Calculated properties

Be1 Ni1 Ti4 (No. 123) | r2SCAN+rVV10 | calculated band gap 0.00 eV
Eu1 Na1 Nb1 O5 Rb1 (No. 129) | r²SCAN | largest atomic moment 6.04 μB | magnetisation 0.00 T | lead of parallel spins over the best other order -4 meV per magnetic atom
K3Ta3O6(BO3)2 (P-62m) | GGA-PBE | bulk modulus 151 GPa
Bi2 Cs1 F7 (No. 225) | r2SCAN+rVV10 | formation energy -2.41 eV/atom
Al1 Cu1 P4 Si2 (No. 82), no spin | r²SCAN | calculated band gap 1.22 eV
Lu6 Mn1 Pb2 (No. 189) | r²SCAN | net magnetic moment 0.02 μB/atom
H1 Rb1 S1 (No. 11) | r²SCAN | density 2.47 g/cm³ | energy above competing phases -151 meV/atom | cohesive energy 2.92 eV/atom
BiFeO3 (Cm) | r2SCAN+U | volume 14.8 Å³/atom; vs measured: BiFeO3 (R3c): volume 12.46 Å³/atom (298 K, diffraction)
Be1 Cs1 Nb1 O4 (No. 173) | r²SCAN | density 4.01 g/cm³ | energy above competing phases 61 meV/atom | cohesive energy 5.92 eV/atom
Cl4 Pd1 Tl2 (No. 123) | r2SCAN with spin-orbit coupling | spin splitting at the valence edge in r2SCAN 0.000 meV | Rashba coefficient of the valence edge in r2SCAN 0.00 eV Å | spin splitting at the conduction edge in r2SCAN 0.000 meV | Rashba coefficient of the conduction edge in r2SCAN 0.00 eV Å | valley splitting of the valence edge in r2SCAN 0.000 meV
As30 Sb8 Si16 Te9 (No. 147) | r2SCAN+rVV10 | density 4.77 g/cm³ | energy above competing phases 39 meV/atom | cohesive energy 3.46 eV/atom
Pt2 Sc1 Sn1 (No. 194) | r²SCAN | shear modulus 52.6 GPa | Young's modulus 142 GPa
Bi1 Cu1 O1 Te1 (No. 129) | HSE | calculated least direct gap 0.73 eV
Ga3 Si1 Sr2 (No. 187) | r²SCAN | density 4.61 g/cm³ | cohesive energy 3.37 eV/atom | states at Fermi level 0.36 per eV per atom
Sr2CrNbO6 (Fm-3m) | r2SCAN+U | net magnetic moment 0.00 μB/atom
h-LiMnBO3 | r2SCAN+U | formation energy -2.44 eV/atom
B1 Be2 Br1 O3 (No. 5) | r2SCAN+rVV10 | calculated least direct gap 5.60 eV
CaHBO3 (P21) | r2SCAN+rVV10 | volume 10.5 Å³/atom; vs measured: CaHBO3 (P21/c): volume 10.61 Å³/atom (diffraction)
Cr1 Ge1 O5 Y1 (No. 15) | r2SCAN+U | volume 11.7 Å³/atom
ScCuPb (Pnma) | r²SCAN | density 8.74 g/cm³ | cohesive energy 3.91 eV/atom | states at Fermi level 0.29 per eV per atom
BaNi2Ru2B4 (P-4) | GGA-PBE | density 7.43 g/cm³ | energy above competing phases 77 meV/atom | cohesive energy 5.78 eV/atom | states at Fermi level 0.47 per eV per atom
Cs8 O1 (No. 225) | r²SCAN | formation energy -0.35 eV/atom
La2PtO2 (P-3m1) | HSE | volume 20.1 Å³/atom
B1 Ca2 F1 N2 (No. 129) | r²SCAN | density 2.81 g/cm³ | energy above competing phases 117 meV/atom | cohesive energy 5.45 eV/atom; vs measured: B1 Ca2 F1 N2 (orthorhombic, Pnma): density 2.745 g/cm³ (from X-ray cell)
Mg2 Na3 Nb1 O6 (No. 12) | r²SCAN | volume 10.9 Å³/atom
HgPtSe3 (R-3) | HSE | calculated least direct gap 1.49 eV
Cs4 Pd2 Sn9 (No. 79) | GGA-PBE | volume 50.5 Å³/atom
MnRuO3 (Pnma) | r2SCAN+U | net magnetic moment 0.60 μB/atom
Ge2 Ni1 O6 Zn1 (No. 15) | r2SCAN+U | volume 11.0 Å³/atom
Al3 Mn1 Zr2 (No. 194) | r²SCAN | largest atomic moment 3.49 μB | magnetisation 0.00 T | size of the spin polarisation at Fermi level 0.0 % | lead of parallel spins over the best other order -91 meV per magnetic atom
Hg1 Se4 Sn1 Tl2 (No. 121) | r2SCAN+rVV10 | bulk modulus 31 GPa
Co1 Pt2 Se4 (No. 12), double counting: fixed, kelvin: 600 | PBEsol+DMFT at 600 K with a fixed double counting, paramagnetic | paramagnet's gap by DMFT 0.0 eV | mass enhancement by DMFT 2.9 | electronic heat capacity coefficient γ by DMFT, per formula unit 39.3 mJ/(mol K²) | paramagnet's largest lasting local moment along one axis by DMFT 1.2 μB | largest instantaneous local moment along one axis by DMFT 1.73 μB